crystal & symmetry & case & method & remark & result & observed \\
\hline
Yb2AlSi2 & Immm & - & DFT (r2SCAN) & - & shear modulus 55.8 GPa; Young's modulus 134 GPa & - \\
RbPbIO6 & P6322 & - & r²SCAN+rVV10 & - & density 5.42 g/cm³; energy above competing phases 47 meV/atom; cohesive energy 3.39 eV/atom & - \\
In(OH)3·H2O & Pc & - & hybrid DFT (HSE06) & - & computed band gap 5.1 eV & - \\
zircon-type yttrium orthophosphate & - & - & DFT (LDA) & - & volume 12 Å³ per atom & volume 11.87 Å³/atom (diffraction) \\
YMoB$_3$ & Cmcm & - & DFT (PBE) & - & bulk modulus 208 GPa & - \\
Mo$_2$Ni$_7$Zn & C2/m & - & DFT (PBE) & - & magnetic moment 0.0 μB per atom & - \\
Cs$_4$KInTe$_4$ & I$\bar{4}$ & - & r²SCAN+rVV10 & - & density 4.02 g/cm³; cohesive energy 2.78 eV/atom & - \\
BaCoFe6O11 & R-3m & - & r²SCAN+U & - & volume 12 Å³ per atom & - \\
Cs2LuCrS4 & R-3m, #166 & - & r²SCAN+rVV10 & - & volume 25 Å³ per atom & - \\
CsFeF$_3$ & C2/c & - & r²SCAN+U & - & formation energy -2.7 eV per atom & - \\
KPdSe & P6$_3$/mmc & - & DFT (r2SCAN) & - & density 4.82 g/cm³; energy above competing phases 127 meV/atom; cohesive energy 3.25 eV/atom; states at Fermi level 0.53 per eV per atom & - \\
GaI3 & C2/m & - & r²SCAN+D4 & - & magnetic moment 0.0 μB per atom & - \\
Lu$_2$ReO$_5$ & C2/m & - & DFT (r2SCAN) & - & bulk modulus 182 GPa & - \\
Os3As4Te2 & P21/c & - & DFT (r2SCAN) & - & volume 19 Å³ per atom & - \\
thiospinel CuTi2S4 & Fd-3m & - & DFT (r2SCAN) & - & density 3.84 g/cm³; energy above competing phases -25 meV/atom; cohesive energy 4.94 eV/atom; states at Fermi level 0.46 per eV per atom & - \\
Cs$_2$KAsF$_6$ & Fm$\bar{3}$m & - & hybrid DFT (HSE06) & - & computed band gap 6.0 eV & - \\
Cs2Na(BF4)F2 & Amm2 & - & DFT (r2SCAN) & - & volume 17 Å³ per atom & - \\
CrVO$_3$F & P2$_1$ & - & r²SCAN+U & - & largest atomic moment 2.35 μB; magnetisation 0.77 T; lead of parallel spins over the best other order 10.9 meV per magnetic atom & - \\
yttrium chromate(VI) & R32 & element: Li & r²SCAN+U & - & mean voltage of filling it with Li 3.00 V; capacity on filling it with Li 147 mAh/g & - \\
SrHfTeO6 & P312 & - & DFT (r2SCAN) & - & magnetic moment 0.0 μB per atom & - \\
RbCrF$_6$ & R$\bar{3}$ & - & DFT (r2SCAN) & - & largest atomic moment 0.84 μB & - \\
Cs$_2$VCl$_5$ & P4/mmm & - & r²SCAN+U+rVV10 & - & volume 32 Å³ per atom & - \\
W$_2$Os$_4$GaSb & P4/mmm & - & DFT (r2SCAN) & the magnetic order is undecided & largest atomic moment 0.73 μB; magnetisation 0.11 T; size of the spin polarisation at Fermi level 32 %; lead of parallel spins over the best other order 2 meV per magnetic atom & - \\
MnRh$_2$H$_3$ & Cmmm & - & DFT (r2SCAN) & - & largest atomic moment 3.55 μB; magnetisation 0.00 T; size of the spin polarisation at Fermi level 0.0 %; lead of parallel spins over the best other order -69 meV per magnetic atom & - \\
Rh$_2$Pd$_2$PtIn$_6$ & P4/mmm & - & DFT (PBE) & - & formation energy -0.4 eV per atom & - \\
Ag2WS4 & I-42m & - & hybrid DFT (HSE06) & - & computed least direct gap 2.50 eV & - \\
Ba3SnRe2O9 & P4/mmm, #123 & - & DFT (r2SCAN) & - & computed least direct gap 0.71 eV & - \\
Cu$_4$TiS$_4$ & I$\bar{4}$2m & - & DFT (r2SCAN) & - & density 4.47 g/cm³; energy above competing phases 86 meV/atom; cohesive energy 4.21 eV/atom & - \\
LiTiAu2Sn2 & I-42d & - & DFT (r2SCAN) & - & largest atomic moment 0.23 μB; magnetisation 0.03 T; size of the spin polarisation at Fermi level 13 %; lead of parallel spins over the best other order 2 meV per magnetic atom & - \\
AgOsBr$_6$ & R$\bar{3}$ & - & r²SCAN+rVV10 & - & formation energy -0.3 eV per atom & - \\
TlBa$_2$TaO$_6$ & Fm$\bar{3}$m & - & DFT (r2SCAN) & - & electronic permittivity by r2SCAN 4.83 & - \\
Gd2ZnAl3 & P63/mmc & - & DFT (PBE) & - & formation energy -0.5 eV per atom & - \\